DFT results

* Ga$_3$AlP$_4$ (P$\bar{4}$3m), -2.4% biaxial strain parallel to (001): WC hole mass (harmonic mean over directions) 0.247 m_e
* In4BP3As2 (R3m): PBEsol density 4.987 g/cm³, mean distance to the nearest neighbour 2.415 Å, lattice constant a 4.046 Å, lattice constant c 50.22 Å, mean distance from the B site to its 4 nearest neighbours 2.311 Å
* Sn$_2$Ni$_3$La (P6/mmm): PBE+rVV10L density of states within about 0.2 eV of the Fermi level 1.030 states/eV per atom
* IrTiSi$_2$ (P2$_1$/m), +2% biaxial strain parallel to (001): r2SCAN longest distance from Ir to its first shell of neighbours 2.623 Å, strain normal to the (001) plane -2.121 %
* GaScY$_6$N$_8$ (C2/m): PBE (remark: doubtful: it includes the strain energy of another functional's geometry) energy of formation -1.47 eV per atom
* Ag2S (P43212): MACE-MPA-0 (machine-learned potential) volume 21.0 Å³ per atom [expt.: Ag2S (P21/c): volume = 17.97 Å³/atom (diffraction)]
* Ga$_3$Al$_5$Te$_4$Se$_4$, 2D form, -1.6% in-plane biaxial strain: PBE (remark: doubtful) electron affinity 3.67 eV
* Bi$_6$SSe$_4$Te$_4$, 2D form: PBEsol (remark: doubtful) ionization potential 5.72 eV
* B4 MgSe: WC (remark: without LO-TO splitting) top optical phonon 290 cm⁻¹
* Fe3PdN (Pm-3m), +3% biaxial strain in the (001) plane: TPSS net moment 1.66 μB per atom
* MoS2, sheet, +1.5% uniaxial strain along a shortest lattice vector: HSE06 electron affinity 4.34 eV
* ZnMgSe$_2$ (P3m1): HSE06@PBE theoretical smallest direct gap 2.689 eV
* Ba2LaAsO6 (Fm-3m): WC (remark: doubtful) hole mass (harmonic mean over directions) 1.614 m_e
* Y2MgSe4 (Fd-3m): MACE-MPA-0 (machine-learned potential) energy of formation -1.72 eV per atom
* In$_8$Te$_2$Se$_3$S$_3$ (Pm), +1% biaxial strain parallel to (001): PBE+D3(BJ) lattice constant a 7.039 Å, lattice constant b 4.081 Å, lattice constant c 16.64 Å, density 5.234 g/cm³, mean distance to the nearest neighbour 2.623 Å, shortest distance from S to its first shell of neighbours 2.537 Å
* InScN$_2$ (R$\bar{3}$m), +2% biaxial (0001) strain at constant perpendicular cell length: PBEsol mean distance to the nearest neighbour 2.296 Å, shortest distance from N to its first shell of neighbours 2.264 Å, longest distance from N to its first shell of neighbours 2.343 Å
* NiSe (P4$_2$/mmc): PET-OMat-S (machine-learned potential) (remark: without LO-TO splitting) top optical phonon 304 cm⁻¹
* NiTe, 2D form: PBEsol work function 4.45 eV
* molysite (FeCl3) (R-3): rVV10 (remark: not the ground state) net moment 1.25 μB per atom
* Al$_2$CuIrNi$_2$ (P$\bar{4}$m2): PBEsol density of states within about 0.2 eV of the Fermi level 0.721 states/eV per atom
* ZrVN2 (Pmmm), +1.12% shear strain between [001] and [010]: PBE net moment 0.00 μB per atom
* NbGaO$_4$ (C2/m), +1.5% biaxial strain parallel to (010): HSE06@PBE theoretical smallest direct gap 5.843 eV
* Co$_9$NbTaTi (P4mm), +1.6% biaxial strain parallel to (001): PET-OMAD-S (machine-learned potential) energy relative to the unstrained cell 5.685 meV/atom, mean in-plane stress, positive in tension 5.032 GPa
* Co$_2$Cu$_2$Ru (I4/mmm), lattice parameters set to RuRh$_2$Co$_2$ values: PBE density of states within about 0.2 eV of the Fermi level 1.115 states/eV per atom, spin polarisation near the Fermi level -33.40 %, largest spin moment on one atom 1.736 μB